With GFN1-xTB (tight binding), we obtain for hcp Ru [P63/mmc] ((11-20)-plane biaxial strain: -1.2%) a softest optical mode frequency at q = 0 (negative if unstable) of 165.6 cm^-1. In experiments on ZnGeN2 (Pna21), the highest zone-centre phonon is 785.9 cm⁻¹ (single crystal, polarized micro-Raman). With PET-MAD-S 1.6 (machine-learned potential), we obtain for ZnGeN2 [R3m] (remark: without LO-TO splitting) a highest phonon wavenumber at q = 0 (without LO–TO splitting) of 801 cm^-1. Experiment gives unstrained TiO2 (P42/mnm) a volume of 10.40 Å³/atom (diffraction). Calculations on TiO2 [P3221] ((0001)-plane biaxial strain: +1.6%) with GFN1-xTB (tight binding) yield an average volume per atom of 17.2 Å³ per atom. Calculations on ScN [P63mc] (lattice parameters set to InN values) with PBE yield a modulus of rigidity (Hill average) of 51.19 GPa, an E_VRH of 129.4 GPa, an elastic tensor component C11 of 172.1 GPa, an elastic tensor component C12 of 68.82 GPa and an elastic tensor component C13 of 58.11 GPa. With SevenNet-0 (machine-learned potential), we obtain for TiTaAl2 [Pmmm] an average volume per atom of 16.5 Å³ per atom. With r²SCAN, we obtain for Ga5AlAs6 [Cm] (+1% biaxial strain in the (001) plane) a harmonic mean of the directional hole effective masses of 0.153 m₀, an E_strained − E_unstrained of 1.901 meV atom⁻¹ and a mean in-plane normal stress in the tension-positive convention of 1.396 GPa. With PBEsol, we obtain for In7P2As5 [R3m] an average volume per atom of 27.4 Å³ per atom. With EAM (force field), we obtain for Ta6AuPd [Pm-3] a modulus of rigidity (Hill average) of 48.85 GPa, an E_VRH of 134.2 GPa, an elastic tensor component C11 of 294.1 GPa, an elastic tensor component C12 of 118.8 GPa and an elastic tensor component C44 of 32.33 GPa. Calculations on a two-dimensional crystal of ReSeTe with RPBE yield a DOS near EF (about ±0.2 eV) of 0.355 states/eV per atom. Calculations on α-BeCl2 [Ibam] (+1% biaxial strain in the (100) plane) with r2SCAN+D3(BJ) (remark: without LO-TO splitting) yield a highest phonon wavenumber at q = 0 (without LO–TO splitting) of 689 cm^-1. Calculations on ScTaInC [P-6m2] with PBEsol yield an average volume per atom of 16.3 Å³ per atom. Calculations on ordered AlP0.25As0.75 [R3m] ((0001)-plane biaxial strain: -1.5%) with PET-MAD-S 1.6 (machine-learned potential) yield an average volume per atom of 21.8 Å³ per atom. With PBEsol, we obtain for Ge3Si [R3m] (+1.2% shear strain between [0001] and [11-20]) a ⟨dNN⟩ of 2.417 Å, a distance from germanium to the closest atom in its first coordination shell of 2.405 Å and a longest Ge bond length in the first coordination shell of 2.463 Å. With LDA, we obtain for Pb2ZrSnO6 [Amm2] (at 9 GPa) a computed Eg^dir of 2.699 eV. With PET-OMat-S (machine-learned potential), we obtain for ZrC [P63mc] (lattice parameters set to SnC values) a softest optical mode frequency at q = 0 (negative if unstable) of 75.06 cm^-1. With LDA, we obtain for Mn3PtN [R-3m] a magnetic moment per atom of 0.00 μB per atom. Experiment gives WS2 (P63/mmc) a band gap of 1.4 eV (2H, bulk, indirect). Calculations on WS2 [P63/mmc] with HSE06@PBE yield a computed band gap of 1.34 eV. In the lab, NaF (Fm-3m) shows a band gap of 11.5 eV (approximate). With HSE06@PBE, we obtain for NaF [P63/mmc] a computed band gap of 7.77 eV. With LDA, we obtain for TaSiC2 [P3m1] a DOS near EF (about ±0.2 eV) of 0.505 states/eV per atom and a Fermi velocity averaged over the Fermi surface of 3.238 10⁵ m/s. Calculations on ZrSi3C2Ge2 [P3m1] (at 5 GPa) with PBEsol yield a ΔV/V0 of -3.531 %. As measured, BaZrO3 (Pm-3m) has a volume of 14.73 Å³/atom (diffraction). With PBE, we obtain for BaZrO3 [P63/mmc] an average volume per atom of 17.4 Å³ per atom. Calculations on Ti3PtPd2Ge3 [Amm2] with MACE-MPA-0 (machine-learned potential) yield an average volume per atom of 15.8 Å³ per atom. Calculations on Sr2TiRuO6 [I4/m] ((001)-plane biaxial strain: -0.5%) with PBE yield a DOS near EF (about ±0.2 eV) of 0.246 states/eV per atom, a spin polarization ratio near the Fermi energy of -81.48 %, a highest spin magnetic moment among all atomic sites of 1.370 μ_B, an E_strained − E_unstrained of 0.702 meV atom⁻¹ and a mean in-plane normal stress in the tension-positive convention of -1.553 GPa. In experiments on SiO2 (P42/mnm) at ambient pressure, the volume is 7.76 Å³/atom (diffraction). With PBEsol, we obtain for stishovite (SiO2) (at 12 GPa) an average volume per atom of 7.7 Å³ per atom. With PBEsol, we obtain for CoNi3B2 [Fmm2] (+2% axial strain in the [001] direction) a magnetic moment per atom of 0.10 μB per atom. Calculations on alpha-CsSnI3 [Pm-3m] (+1.6% axial strain along [001] at fixed cross-section) with HSE06 yield a computed band gap of 0.80 eV. With revPBE, we obtain for a two-dimensional crystal of In5GaTe2Se4 (-3% in-plane biaxial strain) a harmonic mean of the directional hole effective masses of 0.225 m₀. Calculations on BiFe2AlO6 [R3] with MACE-MPA-0 (machine-learned potential) yield an average volume per atom of 11.5 Å³ per atom. Calculations on MoSeTe [P-6m2] (+2.25% axial strain in the [1-100] direction) with LDA yield an average volume per atom of 21.9 Å³ per atom. With PBEsol, we obtain for YSc2In2N5 [Imm2] ((001)-plane biaxial strain: -0.8%) an average volume per atom of 12.2 Å³ per atom. Calculations on RuFe [Pm-3m] with SevenNet-0 (machine-learned potential) (remark: without LO-TO splitting) yield a highest phonon wavenumber at q = 0 (without LO–TO splitting) of 165 cm^-1. With r²SCAN, we obtain for HgZn3Se2Te2 [Pmm2] (+1.5% uniaxial strain along [100]) an E_strained − E_unstrained of 1.035 meV atom⁻¹ and a σ_uniaxial (tensile > 0) of 0.934 GPa.